Simulation summary

| compound | symmetry | system | method | remark | result | expt. |
|---|---|---|---|---|---|---|
| Sb2Se3 | Pnma | - | PBE+D3(BJ) | - | volume 26 Å³/atom | volume = 26.92 Å³/atom (diffraction) |
| ordered W₀.₇₅Mo₀.₂₅S₀.₂₅Se₁.₇₅ | #156 | neutral W monovacancy (site 1 of 3), 36-atom cell, chemical potentials of the pure elements | PBE+D3(BJ) | - | defect formation energy 4.9 eV | - |
| AgSe (silver selenide) | - | (110) thin film, approx. thickness 10 Å, Te instead of the outermost Se | DFT (PBEsol) | - | work function 5.3 eV | - |
| GeHf₂N₄ | #6 | - | DFT (PBEsol) | - | density 7.661 g/cm³; mean distance to the nearest neighbour 1.947 Å; lattice constant a 8.299 Å; lattice constant b 3.370 Å; lattice constant c 8.313 Å; β of the conventional cell 115.1 ° | - |
| ordered Ga₀.₆Al₀.₄N | #8 | - | r2SCAN+rVV10 | - | mean electron mass 0.23 m_e | - |
| ordered Sn₀.₅Ge₀.₅Se₂ | #164 | neutral Se monovacancy (next to 3 Sn), 24-atom cell, chemical potentials of the pure elements | MACE-MPA-0 (machine-learned potential) | doubtful: it includes the strain energy of another functional's geometry | defect formation energy 1.0 eV | - |
| Sb2SeTe2 | - | neutral Te vacancy in a sheet, 35-atom cell | LAK | doubtful | ionization energy 4.5 eV | - |
| PdNiBi2 | P-3m1 | - | DFT (PBE) | - | elastic constant C13 76.76 GPa; elastic constant C33 122.8 GPa; elastic constant C44 41.11 GPa; Poisson's ratio (Hill average) 0.354; longitudinal speed of sound in a polycrystal 3.398 km/s; transverse speed of sound in a polycrystal 1.616 km/s | - |
| HfWC | P3m1 | (11-20) surface, 7.7 Å film | DFT (r2SCAN) | - | mean distance to the nearest neighbour 2.108 Å; distance between the film's outermost nuclei 6.322 Å; shortest distance between two atoms 2.002 Å | - |
| LaGdO₂S | #156 | - | DFT (PBE) | - | lattice constant a 3.971 Å; lattice constant c 6.816 Å | - |
| (110)-oriented B2 VFe surface | - | 6.0 Å thick layer | DFT (r2SCAN) | doubtful | work function 4.6 eV | - |
| BiTaS₂Se₂ | #8 | atomically thin sheet, 2 ML | rSCAN | doubtful | density of states within about 0.2 eV of the Fermi level 0.205 states/eV per atom | - |
| L10 PdAu | P4/mmm | - | DFT (PBEsol) | - | volume 16 Å³/atom | - |
| Au2InGa2 | P63/mmc | neutral Ga vacancy, 30-atom cell | DFT (r2SCAN) | - | mean outward shift of the defect site's first shell of neighbours 0.050 Å; largest shift of a host atom 0.113 Å | - |
| TaWSe₂Te₂ | #156 | neutral Te self-interstitial, 24-atom simulation cell | SCAN | doubtful: the cells may differ in a second way, such as a distortion that only some of them made, so their differences needn't come from the stated change | density of states within about 0.4 eV of the Fermi level 0.166 states/eV per atom | - |
| CuZnAl₄ intermetallic | #97 | (100) face, 12.4 Å thick layer | DFT (PBE) | - | work function 4.3 eV | - |